Calculated properties

Within MACE-MPA-0 (machine-learned potential), tetragonal HfTaC$_2$ (#123) is found to have a c$_{44}$ of 211.6 GPa, a Hill-averaged Poisson ratio of 0.216, a polycrystalline longitudinal sound velocity of 6.862 km s⁻¹, a shear sound speed (polycrystalline) of 4.132 km s⁻¹ and a Θ$_D$ (elastic) of 597.7 K.
trigonal TiMoN$_2$ (#164) was studied in MACE-MPA-0 (machine-learned potential), where its c$_{44}$ equals 136.7 GPa, its Hill-averaged Poisson ratio equals 0.302, its polycrystalline longitudinal sound velocity equals 8.977 km s⁻¹, its shear sound speed (polycrystalline) equals 4.784 km s⁻¹ and its Θ$_D$ (elastic) equals 740.7 K.
Within PET-MAD-S 1.6 (machine-learned potential), rhombohedral AgPS$_2$ (#148) is found to have a c$_{44}$ of 13.78 GPa, a Hill-averaged Poisson ratio of 0.328, a polycrystalline longitudinal sound velocity of 3.564 km s⁻¹, a shear sound speed (polycrystalline) of 1.804 km s⁻¹ and a Θ$_D$ (elastic) of 216.5 K.
Within PET-MAD-S 1.6 (machine-learned potential), tetragonal CsTi$_2$CP (#99) is found to have a c$_{44}$ of 0.78 GPa.
Measurements on In (I4/mmm) find a C44 of 6.51 GPa (tetragonal, single crystal). Within LDA, bct indium is found to have a c$_{44}$ of 11.63 GPa.
Within PET-MAD-S 1.6+D3(BJ) (machine-learned potential), rhombohedral Sc$_2$YAl$_2$N$_5$ (#166) is found to have a c$_{44}$ of 143.3 GPa, a Hill-averaged Poisson ratio of 0.214, a polycrystalline longitudinal sound velocity of 9.218 km s⁻¹, a shear sound speed (polycrystalline) of 5.558 km s⁻¹ and a Θ$_D$ (elastic) of 833.7 K.
rhombohedral SiGe (#166) was studied in Tersoff (force field), where its c$_{44}$ equals 48.97 GPa.
Within r²SCAN, tetragonal TaP (tantalum phosphide) (#109) is found to have a c$_{44}$ of 119.6 GPa, a Hill-averaged Poisson ratio of 0.254, a polycrystalline longitudinal sound velocity of 5.829 km s⁻¹, a shear sound speed (polycrystalline) of 3.347 km s⁻¹ and a Θ$_D$ (elastic) of 441.1 K.
Within MACE-MPA-0 (machine-learned potential), tetragonal Mn$_6$InGaN$_2$ (#123) is found to have a c$_{44}$ of 78.70 GPa.
InGa4P2Sb3 (R3m) was studied in PET-OMat-S (machine-learned potential), where its c$_{44}$ equals 26.12 GPa.
Within GFN1-xTB (tight binding), CSi5 (P3m1) is found to have a c$_{44}$ of 45.35 GPa, a Hill-averaged Poisson ratio of 0.293, a theoretical Vickers hardness (H$_v$, empirical model) of 6.674 GPa, a polycrystalline longitudinal sound velocity of 8.091 km s⁻¹, a shear sound speed (polycrystalline) of 4.379 km s⁻¹ and a Θ$_D$ (elastic) of 552.1 K.
rhombohedral TiNiSi$_4$ (#166) was studied in PET-OMat-S (machine-learned potential), where its c$_{44}$ equals 88.76 GPa.
Within MACE-MPA-0 (machine-learned potential), hexagonal CuGaO$_2$ (copper gallium oxide) (#187) is found to have a c$_{44}$ of 39.98 GPa and a Hill-averaged Poisson ratio of 0.454.
trigonal GaAl$_5$N$_3$P$_3$ (#156) was studied in GGA-PBEsol, where its c$_{44}$ equals 51.27 GPa, its Hill-averaged Poisson ratio equals 0.289, its theoretical Vickers hardness (H$_v$, empirical model) equals 8.704 GPa, its polycrystalline longitudinal sound velocity equals 7.846 km s⁻¹, its shear sound speed (polycrystalline) equals 4.277 km s⁻¹ and its Θ$_D$ (elastic) equals 577.0 K.
trigonal CoAuTl$_3$ (#156) was studied in MACE-MPA-0 (machine-learned potential), where its c$_{44}$ equals 11.98 GPa.
rhombohedral Co$_3$Pd (#166) was studied in PET-OMat-S (machine-learned potential), where its c$_{44}$ equals 73.88 GPa, its Hill-averaged Poisson ratio equals 0.294, its polycrystalline longitudinal sound velocity equals 5.593 km s⁻¹, its shear sound speed (polycrystalline) equals 3.020 km s⁻¹ and its Θ$_D$ (elastic) equals 436.3 K.
trigonal SnGe$_9$Si$_6$ (#156) was studied in GFN1-xTB (tight binding), where its c$_{44}$ equals 27.77 GPa.
As measured, Sn3N4 (Fd-3m) has a Vickers hardness of 11 GPa (load 1 N). β-tin nitride was studied in MACE-MPA-0 (machine-learned potential), where its c$_{44}$ equals 27.86 GPa, its Hill-averaged Poisson ratio equals 0.370, its theoretical Vickers hardness (H$_v$, empirical model) equals 5.525 GPa, its polycrystalline longitudinal sound velocity equals 5.562 km s⁻¹, its shear sound speed (polycrystalline) equals 2.528 km s⁻¹ and its Θ$_D$ (elastic) equals 329.5 K.
tetragonal CaBi$_2$O$_6$ (#136) was studied in MACE-MPA-0 (machine-learned potential), where its c$_{44}$ equals 36.42 GPa, its Hill-averaged Poisson ratio equals 0.302, its polycrystalline longitudinal sound velocity equals 4.724 km s⁻¹, its shear sound speed (polycrystalline) equals 2.518 km s⁻¹ and its Θ$_D$ (elastic) equals 340.5 K.
Within PET-MAD-S 1.6 (machine-learned potential), trigonal NbSiC$_2$ (#156) is found to have a c$_{44}$ of 74.96 GPa, a Hill-averaged Poisson ratio of 0.278, a polycrystalline longitudinal sound velocity of 8.278 km s⁻¹, a shear sound speed (polycrystalline) of 4.590 km s⁻¹ and a Θ$_D$ (elastic) of 660.0 K.
trigonal Ta$_3$Nb$_5$N$_8$ (#156) was studied in PET-OMat-S (machine-learned potential), where its c$_{44}$ equals 194.2 GPa, its Hill-averaged Poisson ratio equals 0.230, its polycrystalline longitudinal sound velocity equals 7.643 km s⁻¹, its shear sound speed (polycrystalline) equals 4.525 km s⁻¹ and its Θ$_D$ (elastic) equals 670.0 K.
Within PET-OMAD-S (machine-learned potential), rhombohedral K$_4$PBr (#166) is found to have a c$_{44}$ of 6.80 GPa.
rhombohedral Ga$_5$AlAs$_6$ (#146) was studied in PET-MAD-S 1.6 (machine-learned potential), where its c$_{44}$ equals 32.87 GPa.
In the lab, HfN (Fm-3m) shows a C44 of 150 GPa (295 K, neutron scattering), a Poisson's ratio of 0.25 (cubic) and a Debye temperature of 421 K (calorimetric). rock salt hafnium nitride was studied in rev-vdW-DF2, where its c$_{44}$ equals 116.9 GPa, its Hill-averaged Poisson ratio equals 0.260, its polycrystalline longitudinal sound velocity equals 5.991 km s⁻¹, its shear sound speed (polycrystalline) equals 3.413 km s⁻¹ and its Θ$_D$ (elastic) equals 500.2 K.
Ca2ZnO3 (P-6m2) was studied in SevenNet-0 (machine-learned potential), where its c$_{44}$ equals 52.67 GPa, its Hill-averaged Poisson ratio equals 0.344, its polycrystalline longitudinal sound velocity equals 6.120 km s⁻¹, its shear sound speed (polycrystalline) equals 2.987 km s⁻¹ and its Θ$_D$ (elastic) equals 403.9 K.
Within PET-OMAD-S (machine-learned potential), trigonal InGa$_3$B$_2$As$_6$ (#156) is found to have a c$_{44}$ of 34.38 GPa, a Hill-averaged Poisson ratio of 0.271, a theoretical Vickers hardness (H$_v$, empirical model) of 6.026 GPa, a polycrystalline longitudinal sound velocity of 4.847 km s⁻¹, a shear sound speed (polycrystalline) of 2.717 km s⁻¹ and a Θ$_D$ (elastic) of 329.7 K.
Within PET-MAD-S 1.6 (machine-learned potential), tetragonal TiNbRu$_2$ (#123) is found to have a c$_{44}$ of 73.28 GPa.
Within PET-OMAD-S (machine-learned potential), Ba2CaWO6 (I4/m) is found to have a c$_{44}$ of 34.06 GPa and a Hill-averaged Poisson ratio of 0.307.
rhombohedral HfMoCN (#160) was studied in MACE-MPA-0 (machine-learned potential), where its c$_{44}$ equals 130.9 GPa.
Within PET-OMat-S (machine-learned potential), In5ScN6 (P31m) is found to have a c$_{44}$ of 51.80 GPa, a Hill-averaged Poisson ratio of 0.306, a polycrystalline longitudinal sound velocity of 5.611 km s⁻¹, a shear sound speed (polycrystalline) of 2.965 km s⁻¹ and a Θ$_D$ (elastic) of 392.8 K.
YSiGeNbO8 (I-4m2) was studied in SevenNet-l3i5 (machine-learned potential), where its c$_{44}$ equals 76.57 GPa, its Hill-averaged Poisson ratio equals 0.318, its polycrystalline longitudinal sound velocity equals 7.948 km s⁻¹, its shear sound speed (polycrystalline) equals 4.108 km s⁻¹ and its Θ$_D$ (elastic) equals 600.2 K.
Within PET-OMat-S (machine-learned potential), AuAg2In (P3m1) is found to have a c$_{44}$ of 28.46 GPa, a Hill-averaged Poisson ratio of 0.406, a polycrystalline longitudinal sound velocity of 2.752 km s⁻¹, a shear sound speed (polycrystalline) of 1.093 km s⁻¹ and a Θ$_D$ (elastic) of 136.6 K.